compound & space group & case & expt. & method & remark & result \\
\hline
monoclinic Nb$_{3}$VO$_{10}$ & Pm, monoclinic & - & - & DFT (LDA) & doubtful & effective mass of electrons 1.13 m₀ \\
cubic Cu$_{3}$AlTe$_{4}$ & P-43m, cubic & - & - & DFT-r2SCAN & - & lattice parameter a 5.829 Å \\
monoclinic SrY$_{2}$Ag$_{2}$Al$_{7}$ & C2/m, monoclinic & - & - & DFT-r2SCAN & - & density of states within about 0.4 eV of the Fermi energy 0.380 states/eV per atom \\
tetragonal ScFe$_{4}$As$_{2}$ & P4$_{2}$/mnm, tetragonal & - & - & DFT-HSE06 & - & magnetic moment 1.50 μ_B/atom \\
cubic LiCaCoH$_{6}$ & F-43m, cubic & (110) surface plane, 4.7 Å film & - & DFT-r2SCAN & - & VBM depth below vacuum 5.00 eV \\
IrSi & P21/c & (100) surface, 12.6 Å film & IrSi (Pnma): work function = 5.08 eV (photoemission in UHV) & r2SCAN+rVV10 & - & work function 5.14 eV \\
tetragonal Fe$_{3}$Pt$_{2}$Ni$_{7}$ & P4/mmm, tetragonal & neutral antisite Pt on the Ni sublattice (PtNi) (next to 4 Fe, 4 Ni and 4 Pt), 48-atom cell & - & BEEF-vdW & - & density of states within about 0.4 eV of the Fermi energy 0.912 states/eV per atom; spin polarisation near the Fermi level -60.07 %; net spin magnetisation per cell 56.85 μ_B; highest spin magnetic moment among all atomic sites 3.013 μ_B \\
tetragonal MgCu$_{2}$Zn$_{4}$ & I4/mmm, tetragonal & (101) surface plane, 7.7 Å film & - & DFT (LDA) & - & density of states within about 0.2 eV of the Fermi energy 0.370 states/eV per atom \\
tetragonal Ge$_{2}$C & I-4m2, tetragonal & (100) surface plane, 3.5 Å film & - & DFT-HSE06 & - & density of states within about 0.2 eV of the Fermi energy 0.214 states/eV per atom \\
monoclinic In$_{3}$Ga$_{3}$STe$_{5}$ & Cm, monoclinic & freestanding sheet, 1 layer & - & DFT (LDA) & doubtful: it includes the strain energy of another functional's geometry & formation energy -0.31 eV/atom \\
Mo2ReSnS8 & Imm2 & - & - & r2SCAN+rVV10 & - & density of states within about 0.4 eV of the Fermi energy 0.095 states/eV per atom \\
Heusler HfAu$_{2}$In & - & Cd substituting for In (CdIn), 1 in 8 & - & PET-OMat-S (machine-learned potential) & - & substitution energy E$_{sub}$ -0.15 eV \\